Cr2AlC MAX phase [P63/mmc] / vdW-DF2 / longitudinal sound velocity: 7.71 km s⁻¹ / transverse sound velocity: 4.72 km s⁻¹ / Debye temperature θD: 683 K; vs expt.: longitudinal speed of sound = 7550 m/s (211 MAX phase), transverse speed of sound = 4.45 km/s (polycrystal, ultrasonic speeds of sound), Debye temperature = 673 K (211 MAX phase, calorimetric)
tetragonal Mn2BaSb2 [#139] / rev-vdW-DF2 / longitudinal sound velocity: 3.34 km s⁻¹ / transverse sound velocity: 1.83 km s⁻¹ / Debye temperature θD: 203 K; vs expt.: Debye temperature = 202 K (tetragonal ThCr2Si2-type, calorimetric, heat capacity)
Zr2Ga [I4/mcm] / DFT (LDA) / net magnetic moment μ: 0.0 μB per atom
monoclinic Ta2K3AsS11 [#9] / r2SCAN+D4 / volume per atom: 25 Å³ per atom; vs expt.: volume = 24.22 Å³/atom (100 K, diffraction)
Ni2NbAl [Fm-3m] / B3LYP / net magnetic moment μ: 0.0 μB per atom
tetragonal Mn7SiO12 [#142] / r2SCAN+rVV10 / volume per atom: 10 Å³ per atom; vs expt.: volume = 10.38 Å³/atom (diffraction)
monoclinic In2Li2GeS6 [#9], at the r2SCAN geometry / DFT-HSE06 / computed electronic band gap: 3.1 eV; vs expt.: band gap = 3.45 eV
γ-CuI / PBE+D3 / TO(Γ) frequency: 143 cm^-1; vs expt.: zone-centre TO phonon = 127 cm⁻¹
1T-ZrS2 [P-3m1] / LAK / ΔEf: -1.8 eV atom⁻¹; vs expt.: formation enthalpy = -573 kJ/mol, or -1.98 eV/atom (powder, assessed value from the OECD NEA thermochemical review)
hexagonal Sn3Zr5 [#193] / vdW-DF2 / volume per atom: 24 Å³ per atom
orthorhombic Pb2V3O18Se5 [#62] / HSE06, corrected for spin-orbit coupling / computed electronic band gap: 4.0 eV; vs expt.: Pb2V3O18Se5 (orthorhombic): band gap = 3.14 eV
orthorhombic GeS [Pnma] / revPBE+D3 (remark: D3 may have made this false; of the electrons alone, at long wavelengths) / RI: 3.47 / birefringence δ: 0.115; vs expt.: refractive index = 3.267 (at 589 nm)
wolframite TaInO4 / r2SCAN+D3 / C33: 316 GPa / C44: 79.6 GPa / C66: 78.0 GPa
tetragonal TiBaO3 / PBE+D3 / volume per atom: 13 Å³ per atom; vs expt.: volume = 12.85 Å³/atom (diffraction)
smithsonite (ZnCO3) [#167] / B3LYP, Reuss's bound, as under hydrostatic pressure / bulk modulus B0: 116 GPa; vs expt.: bulk modulus = 124 GPa (compression equation of state)
tetragonal Ag2Sc [#139] / DFT-PBEsol / ΔEf: -0.3 eV atom⁻¹
A-type Pr2O3 [P-3m1] / r2SCAN0 (remark: 4f levels left out) / computed electronic band gap: 6.2 eV; vs expt.: band gap = 3.9 eV (single crystal, optical absorption edge)
monoclinic KZn4B3O9 [#13] / rVV10 / ΔEf: -2.1 eV atom⁻¹
β-MoAg2O4 / DFT-HSE06 (remark: the highest of several) / Γ-point LO phonon wavenumber: 898 cm^-1
Ti3SiC2 MAX phase / DFT (LDA) / C33: 386 GPa / C44: 171 GPa / C66: 151 GPa
hexagonal CuLa3GeSe7 [#173] / DFT-PBEsol / cell parameter a: 10.628 angstrom / lattice constant c: 6.084 angstrom; vs expt.: a = 10.62 Å (hexagonal)
L12-ordered Pt3Co / r2SCAN+D3 / bulk modulus B0: 255 GPa
monoclinic W2LuKO8 [#15] / DFT-PBE (remark: the highest of several in any direction) / Γ-point LO phonon wavenumber: 906 cm^-1
1T-ZrSe2 [P-3m1] / DFT (LDA) / cell parameter a: 3.694 angstrom / lattice constant c: 5.954 angstrom; vs expt.: a = 3.798, c = 6.192 Å (hexagonal)
monoclinic Pb2VO8Se2Cl [#4] / HSE06, corrected for spin-orbit coupling / computed electronic band gap: 2.7 eV; vs expt.: Pb2VO8Se2Cl (monoclinic): band gap = 2.41 eV
gamma-CuBr [#216] / DFT (LDA) / C33: 74.5 GPa / C44: 21.2 GPa / C66: 21.2 GPa; vs expt.: C44 = 14.7 GPa
tetragonal MnNa2Ge2Se6 [#140] / vdW-DF3-opt2 (remark: in its own antiferromagnetic order) / net magnetic moment μ: 0.0 μB per atom
tetragonal Mn2B / DFT-PBEsol / ΔEf: -0.4 eV atom⁻¹; vs expt.: formation enthalpy = -91.6 kJ/mol, or -0.316 eV/atom (tetragonal, 298 K)
rhodochrosite (MnCO3) [R-3c] / SCAN / spin moment of manganese: 4.25 μ_B; vs expt.: ordered moment = 5 μB (calcite, for Mn)
B3 AlSb / vdW-DF3-opt2 / computed Eg^dir: 1.36 eV; vs expt.: smallest direct gap = 2.22 eV
LiGaO2 [Pna21] / optB88-vdW / cell parameter a: 5.435 angstrom / b-axis lattice constant: 6.385 angstrom / lattice constant c: 5.057 angstrom; vs expt.: a = 5.406, c = 5.013 Å (on the paper's own axes)
cubic Al20Ti2La [#227] / LAK / cell parameter a: 14.682 angstrom; vs expt.: a = 14.771 Å (298 K, diffraction)